We ran r2SCAN-L on L10 TiRh (+1% (001) biaxial strain) and found that its DOS near E$_F$ (about ±0.2 eV) is 1.321 states/eV per atom, its Fermi-surface average of v$_F$ is 3.377 10⁵ m/s and its direction-averaged in-plane stress σ$_{ip}$ (positive for tension) is 1.515 GPa.

We ran GAM on Mn$_5$Te$_4$ [No. 87] (spin polarisation off) and found that its DOS near E$_F$ (about ±0.2 eV) is 1.673 states/eV per atom.

When BaZnPb$_6$ [No. 123] is calculated with r²SCAN, the DOS near E$_F$ (about ±0.2 eV) is 0.401 states/eV per atom.

When Ta3Co3Al2 [R32] is calculated with N12, the DOS near E$_F$ (about ±0.2 eV) is 0.773 states/eV per atom.

When Gd$_2$AgZn [No. 123] (+1% (001) biaxial strain) is calculated with optB88-vdW+U+SOC, the DOS near E$_F$ (about ±0.2 eV) is 0.709 states/eV per atom, the max. atomic spin moment m$_s$ is 6.979 μB and the largest magnitude of the atomic orbital moment μ$_L$ is 0.005 μB.

We ran LDA on LaPtIn$_4$Ga$_2$ [No. 123] (+3% (001) biaxial strain) and found that its DOS near E$_F$ (about ±0.2 eV) is 0.370 states/eV per atom.

We ran HSE12 on In$_4$Co [No. 72] (keeping the Mg$_4$Co lattice) (remark: doubtful) and found that its DOS near E$_F$ (about ±0.2 eV) is 0.298 states/eV per atom, its spin polarization near the Fermi level is -3.95 % and its max. atomic spin moment m$_s$ is 1.720 μB.

When TiNb3CN3 [P3m1] is calculated with PBEsol, the DOS near E$_F$ (about ±0.2 eV) is 0.427 states/eV per atom.

We ran TPSS on Zr3Rh2PdAl3 [P-62m] and found that its DOS near E$_F$ (about ±0.2 eV) is 0.496 states/eV per atom.

We ran LDA on Fe$_3$CoPdIr [No. 156] and found that its DOS near E$_F$ (about ±0.2 eV) is 1.098 states/eV per atom, its spin polarization near the Fermi level is 4.76 %, its max. atomic spin moment m$_s$ is 2.473 μB, its MCA energy (positive for easy-axis anisotropy) is -0.656 meV per atom, its MAE density (easy axis if positive) is -8.798 MJ/m³ and its orbital moment of the most magnetic element is 0.084 μB.

When FeZn2Al6 [P-62m] (-0.5% biaxial strain in the (0001) plane) is calculated with r²SCAN, the DOS near E$_F$ (about ±0.2 eV) is 0.369 states/eV per atom, the E$_{strain}$ is 0.571 meV per atom and the direction-averaged in-plane stress σ$_{ip}$ (positive for tension) is -1.199 GPa.

When TiCo$_2$Sn [No. 123] (-1% (001) biaxial strain) is calculated with mBEEF, the DOS near E$_F$ (about ±0.2 eV) is 0.224 states/eV per atom, the Fermi-surface average of v$_F$ is 5.329 10⁵ m/s, the spin polarization near the Fermi level is 58.05 % and the max. atomic spin moment m$_s$ is 1.278 μB. Measurements on unstrained TiCo2Sn (Fm-3m) find an ordered moment of 1.03 μB (for Co, Moment per Co).